DFT results

compound	symmetry	case	theory	result	measured
NbVO<sub>4</sub>	#7	(001) in-plane biaxial strain of -0.8%	GGA-PBEsol	atomic volume 10.7 Å³/atom	-
Ba<sub>3</sub>V<sub>2</sub>O<sub>8</sub> (barium orthovanadate)	#166	-	PBE+U	a-axis lattice constant 5.881 Å; cell length c 21.43 Å	a = 5.781, c = 21.289 Å (powder X-ray diffraction)